Calculated properties

When ZrSi (Cmcm) is measured, the volume is 17.49 Å³/atom (diffraction). Within vdW-DF-cx, zirconium monosilicide (ZrSi) (space group No. 216) is found to have an average volume per atom of 27.5 A^3/atom.
platinum dialuminide (PtAl$_{2}$) (space group No. 140) was studied in PET-OMat-S (machine-learned potential), where its bulk elastic modulus equals 138 GPa.
Within hybrid DFT (HSE06), Hf3ZrSe5Te3 (space group Pm) is found to have a calculated bandgap energy of 0.00 eV.
Within TPSS, B2 cobalt monosilicide (remark: doubtful: it includes the strain energy of another functional's geometry) is found to have a structural energy difference relative to the P213 form of 175.9 meV atom⁻¹.
A freestanding sheet of Cl$_{6}$CoCr (+4% uniaxial strain along a shortest lattice vector) was studied in PBEsol+U (remark: doubtful: the run may have ended in a false, metastable or unconverged electronic or spin state), where its maximum spin magnetic moment on a single atom equals 2.813 μB.
Within PBE+D3(BJ), bulk Janus 3R-MoSSe (-1% biaxial strain in the (0001) plane) is found to have an average volume per atom of 18.1 A^3/atom.
CaGe$_{4}$Ni$_{4}$Zr (space group No. 12) (-0.5% biaxial strain in the (100) plane) was studied in DFT (PBEsol), where its N(E) within ~0.2 eV of E$_{F}$ equals 0.721 states/eV per atom, its strain energy equals 0.442 meV atom⁻¹ and its average in-plane normal stress (+ tensile, − compressive) equals -0.709 GPa.
AgAuSn$_{3}$ (space group No. 5) was studied in DFT (PBE), where its average volume per atom equals 25.3 A^3/atom.
Si$_{4}$TaTi (space group No. 51) was studied in SevenNet-0 (machine-learned potential), where its average volume per atom equals 14.7 A^3/atom.
Within SCAN, NiSb2 (space group Pnnm) (+1.2% biaxial strain in the (001) plane) is found to have a N(E) within ~0.2 eV of E$_{F}$ of 0.429 states/eV per atom.
Within DFT (PBEsol), fluorite-type lanthanum dihydride (space group No. 225) (+1.5% uniaxial strain along [001]) (remark: without LO-TO splitting) is found to have a highest optical phonon frequency at Γ of 961 cm-1.
PtCd3Se3Te (space group P4/mmm) was studied in DFT (r2SCAN) (remark: doubtful), where its N(E) within ~0.2 eV of E$_{F}$ equals 0.232 states/eV per atom.